Computed values

Q: What does rSCAN give for simple cubic elemental bismuth [Pm-3m, no. 221]?
A: The volume is 34.8 A^3/atom.
Measurements on Bi (R-3m) find a volume of 35.38 Å³/atom (diffraction).

Task: estimate the DFT (LDA) result for Ge₉Sn₂Si [Cm, no. 8].
Answer: volume 23.7 A^3/atom

Task: estimate the DFT (PBE) result for anatase-type zirconium oxide [I4₁/amd, no. 141] (-1% uniaxial strain along [001]).
Answer: volume 14.6 A^3/atom
In experiments on unstrained ZrO2 (P21/c), the volume is 11.74 Å³/atom (diffraction).

Task: estimate the DFT (PBEsol) result for Ruddlesden–Popper Ba₃Zr₂O₇.
Answer: volume 15.9 A^3/atom

Q: What does DFT (PBEsol) give for Nb₂O₅ (niobia) [Pbam, no. 55]?
A: The volume is 17.2 A^3/atom.
In the lab, Nb2O5 (C2/c) shows a volume of 11.91 Å³/atom (diffraction).

Q: What does DFT (PBE) give for Lu₂Pb₂O₇ [Fd-3m, no. 227]?
A: The volume is 13.8 A^3/atom.

Task: estimate the DFT (PBE) result for YSc [P-6m2] (-1.2% biaxial strain in the (0001) plane).
Answer: volume 28.2 A^3/atom

Task: estimate the EAM (force field) result for Al2Cu [P-3m1] (-1% biaxial strain in the (0001) plane).
Answer: volume 13.6 A^3/atom
Experimentally, unstrained Al2Cu (I4/mcm) has a volume of 14.96 Å³/atom (diffraction).